Simulation summary

Sr6RhGa2 (space group P-62m, #189), (10-10) surface plane, 22.9 Å film
functional: HSE
vacuum work function: 2.42 eV

Ti6Sn2O (space group Fm-3m, #225), (111) surface plane, 4.8 Å film
functional: r²SCAN
vacuum work function: 4.43 eV

Fe5Si (space group P-3m1), (10-10) surface, 6.8 Å film
functional: HSE
remark: doubtful
vacuum work function: 4.21 eV

Hf2ZnN, (11-20) film, about 10 Å thick (on the ordered crystal's own axes), with Mg for the outermost Zn
functional: GGA-PBEsol
vacuum work function: 3.49 eV

TiCo6Al5 (space group Cmmm), (010) surface, 18.1 Å film
functional: DFT-LDA
vacuum work function: 5.00 eV

Sc5SnBi4 (space group I4/m, #87), (110) surface plane, 6.6 Å film
functional: r²SCAN
vacuum work function: 4.47 eV

Nb2Ni3Si (space group P63/mmc, #194), (10-10) surface plane, 8.3 Å film
functional: r²SCAN
vacuum work function: 4.17 eV

HfFeRhAl, (110) film, about 9 Å thick
functional: GGA-PBEsol
vacuum work function: 4.45 eV

UWC2 (space group Pnma), (001) surface, 16.5 Å film
functional: HSE
vacuum work function: 5.05 eV

La3Pd (space group Pnma, #62), (100) surface plane, 3.6 Å film
functional: rev-vdW-DF2
vacuum work function: 3.05 eV

La8Zn (space group I4/mmm, #139), (110) surface plane, 22.6 Å film
functional: EV93
vacuum work function: 2.49 eV

IrNi3CuAl5 (space group P4mm, #99), (110) surface plane, 4.1 Å film
functional: HISS
vacuum work function: 4.85 eV

SrAg2Zn2 (space group P4/nmm), (100) surface, 8.9 Å film
functional: BEEF-vdW
vacuum work function: 3.59 eV

CaLa2Zn (space group Immm, #71), (001) surface plane, 6.1 Å film
functional: HSEsol+SOC
vacuum work function: 2.71 eV

RuNiSi (space group Pnma, #62), (100) surface plane, 8.2 Å film
functional: r²SCAN
vacuum work function: 4.31 eV

Ti3Mo2, (0001) film, about 9 Å thick ({111} on the underlying cubic axes), with V for the outermost Ti
functional: PBEsol+SOC
vacuum work function: 4.24 eV

AgCu3, (110) film, about 8 Å thick ({100} on the underlying cubic axes)
functional: HSE03
remark: doubtful
vacuum work function: 4.22 eV

IrCu8 (space group I4/mmm, #139), (110) surface plane, 10.8 Å film
functional: HSE
vacuum work function: 4.23 eV

TiMnAl2 (space group P4/mmm, #123), (110) surface plane, 3.9 Å film
functional: HSE
vacuum work function: 4.05 eV

Y3AgAl3Ge2 (space group P-62m, #189), (10-10) surface plane, 12.1 Å film
functional: GGA-PBEsol
vacuum work function: 2.97 eV

Zr4NiCu (space group I422), (100) surface, 13.1 Å film
functional: GGA-PBEsol
vacuum work function: 3.24 eV

YAl, (001) film, about 11 Å thick, with Si for the outermost Al
functional: DFT-LDA
vacuum work function: 3.27 eV

Pd3Au (space group I4/mmm, #139), (100) surface plane, 7.9 Å film
functional: GGA-PBEsol
vacuum work function: 5.32 eV

Pd2Te (space group I4/mmm, #139), (001) surface plane, 12.3 Å film
functional: r2SCAN+rVV10
vacuum work function: 4.41 eV

TiMo2Al (space group F-43m, #216), (110) surface plane, 8.8 Å film
functional: vdW-DF-cx
vacuum work function: 4.21 eV

La2PdAgGe2 (space group P-6m2, #187), (11-20) surface plane, 11.0 Å film
functional: r²SCAN
vacuum work function: 3.85 eV

RhPd3As8 (space group R-3, #148), (0001) surface plane, 6.9 Å film
functional: HSE
remark: doubtful: the cells may differ in a second way, such as a distortion that only some of them made, so their differences needn't come from the stated change
vacuum work function: 4.91 eV

simple hexagonal graphite (carbon), sheet, 2 layers
functional: GGA-PBEsol
remark: doubtful
vacuum work function: 4.32 eV
experiment: C (P63/mmc): work function 4.8 eV (film, 7 layers, Kelvin probe force microscopy in ultra-high vacuum)

La4Ag3Sn (space group I4/mmm), (100) surface, 13.5 Å film
functional: vdW-DF3-opt2
vacuum work function: 3.39 eV

Ba2Ca3Ag2 (space group C2/m, #12), (110) surface plane, 4.2 Å film
functional: r2SCAN+SOC
vacuum work function: 2.41 eV

Zr2NbTe6 (space group C2/m, #12), sheet, 1 layer
functional: DFT-LDA
vacuum work function: 4.98 eV

NbPd7 (space group I4/mmm, #139), (100) surface plane, 3.9 Å film
functional: r²SCAN
vacuum work function: 4.88 eV